Crystal & Symmetry & System & observed & Functional & Remark & Result \\
\hline
ZrAuGa & F4̄3m & - & - & r²SCAN-L & - & volume 21 Å³ per atom \\
Eu2SeTe & Pmmn & - & - & r2SCAN & - & mean density of states in a window of roughly ±0.2 eV centred on EF 1.510 states/eV per atom; spin polarisation of the electronic states near the Fermi level 99.10 %; highest spin moment of any atom 6.562 μB \\
Zr₂Ag₃ & I4/mmm & - & - & GAM & - & mean density of states in a window of roughly ±0.2 eV centred on EF 1.165 states/eV per atom; elastic constant C11 96.75 GPa; elastic constant C12 99.82 GPa; elastic constant C13 84.59 GPa; elastic constant C33 110.3 GPa; elastic constant C44 62.84 GPa \\
KMgBiCl₆ & P312 & - & - & PET-MAD-S 1.6 (machine-learned potential) & - & volume 30 Å³ per atom \\
Ba₂Ca₂Au₄As₃P & Cm & 3 GPa & - & GAM & - & volume 25 Å³ per atom \\
CsRb₂TlCl₄ & P2/m & - & - & r2SCAN & without LO-TO splitting & ω_max(Γ) 151 cm^-1 \\
MoP₂ & Cmc2₁ & - & - & PBEsol+DMFT & - & maximum PM-phase persistent d-shell moment 0.064 μB; instantaneous d-shell moment (maximum over sites) 1.705 μB; quasiparticle mass renormalisation 1.081 \\
Sn₃SeS₅ & R3 & ε_[112̄0] = -2.25%, uniaxial & - & DSH & - & theoretical Eg (direct) 2.447 eV \\
Ni₂CuAl₂ & P3m1 & - & - & PBEsol & - & mean density of states in a window of roughly ±0.2 eV centred on EF 0.551 states/eV per atom; Voigt–Reuss–Hill shear modulus 57.25 GPa; Young's modulus E in the Hill approximation 152.0 GPa; elastic constant C11 238.2 GPa; elastic constant C12 117.8 GPa; elastic constant C13 77.33 GPa \\
TiSi₄C₅ & I4̄ & - & - & vdW-DF3-opt1 & - & E_f -0.2 eV per atom \\
InGa₅P₆ & R3 & - & - & PET-MAD-S 1.6 (machine-learned potential) & without LO-TO splitting & ω_max(Γ) 377 cm^-1 \\
YGa₂Si₂ & P3̄m1 & - & - & HSE06 & - & minimum optical phonon frequency ω_min at the Γ point (imaginary modes negative) 99.10 cm^-1 \\
Ta₂W₂Ru & C2/m & - & - & PBEsol & - & minimum optical phonon frequency ω_min at the Γ point (imaginary modes negative) 113.6 cm^-1 \\
Rb₂CaCl₂I₂ & I4/mmm & (001)-plane biaxial strain: +2% & - & PET-MAD-S 1.6 (machine-learned potential) & - & strain-induced change in total energy 4.348 meV per atom; average in-plane stress (σxx + σyy)/2 (tensile > 0) 0.859 GPa \\
inverse Heusler Mn2RuSn & F-43m & -1% biaxial strain in the (111) plane & - & HISS & - & theoretical band gap Eg 0.0 eV \\
orthorhombic Bi₂SiO₅ & Cmc2₁ & (100)-plane biaxial strain: -1% & - & HSE06 & - & theoretical band gap Eg 4.1 eV \\
β-InSe & - & - & band gap 1.28 eV & HSE06+D3 & - & theoretical Eg (direct) 1.292 eV \\
alpha-Sr2VO4 & I4/mmm & +2.4% biaxial strain in the (100) plane & - & PBEsol+SOC & - & mean density of states in a window of roughly ±0.2 eV centred on EF 0.320 states/eV per atom; highest spin moment of any atom 0.759 μB; largest absolute orbital contribution to an atom's magnetic moment 0.022 μB \\
FePb₂ & Fmmm & - & - & LDA & - & mean density of states in a window of roughly ±0.4 eV centred on EF 0.770 states/eV per atom; highest spin moment of any atom 2.592 μB \\
MgZrSb & P4/nmm & - & - & PBEsol & - & mean density of states in a window of roughly ±0.2 eV centred on EF 0.283 states/eV per atom; Voigt–Reuss–Hill shear modulus 40.16 GPa; Young's modulus E in the Hill approximation 102.3 GPa; elastic constant C11 113.4 GPa; elastic constant C12 60.10 GPa; elastic constant C13 42.79 GPa \\
In₄GaN₂Sb₃ & R3m & - & - & LDA & doubtful: it includes the strain energy of another functional's geometry & E_f 0.2 eV per atom \\
Na2BaS2 & I4/mmm & - & - & PET-OMat-S (machine-learned potential) & - & E_f -1.3 eV per atom \\
TaPd2 & Cmcm & +1.6% biaxial strain in the (001) plane, other dimensions held & - & HSE06 & doubtful & minimum optical phonon frequency ω_min at the Γ point (imaginary modes negative) 27.64 cm^-1 \\
HfAgIn & P6₃/mmc & - & - & r2SCAN & - & volume 20 Å³ per atom \\